Calculated properties

wulfenite (lead molybdate) (space group I4₁/a, #88) by an optimally tuned hybrid (PBE-based, with a spin-orbit correction) -> calculated excess of the least direct gap over the band gap, by the optimally tuned hybrid 0.16 eV
bismuth aluminum selenide (BiAl₄Se₅) (space group P1, #1) by DFT-HSE06 -> calculated band gap 1.70 eV
lithium lutetium oxide (LiLuO₂) (space group I4₁/amd, #141) by r²SCAN+D3 -> energy of formation -3.22 eV/atom
calcium titanate (space group R3̄, #148) by G0W0@r²SCAN, before the exciton -> calculated band gap by G0W0, before the exciton 5.97 eV
vaesite (nickel disulfide) by r²SCAN+rVV10 -> volume 15.2 Å³/atom; vs measured: volume 15.24 Å³/atom (135 K, diffraction)
NdHg (space group Pm-3m) by DFT-r2SCAN (remark: 4f moments left out) -> largest atomic moment 0.23 μB, magnetisation 0.10 T, size of the spin polarisation at Fermi level 48 %, lead of parallel spins over the best other order 24 meV per magnetic atom
lutetium beryllium oxide (Lu₂BeO₄) (space group I4/mmm, #139) by DFT-HSE06 -> calculated band gap 3.96 eV
cesium lutetium aluminum oxide (Cs₁₆Lu₅Al₁₁O₃₂) (space group P1, #1) by DFT-HSE06 -> energy of formation -2.59 eV/atom
NpCm₂Si₂ (space group P4/mbm, #127) by DFT-r2SCAN -> density 10.74 g/cm³, cohesive energy 4.82 eV/atom, states at Fermi level 0.55 per eV per atom
cesium rubidium lutetium oxide (CsRbLu₂O₄) (space group P6₃/mmc, #194) by DFT-HSE06 -> energy of formation -2.70 eV/atom
copper(I) sulfide (space group P1̄, #2) by DFT-HSE06 -> calculated band gap 0.72 eV; vs measured: Cu2S (phase not stated): band gap 1.2 eV (0 K)
Li2Mo5Ga (space group I4/mmm) by DFT-PBE -> energy of formation 0.39 eV/atom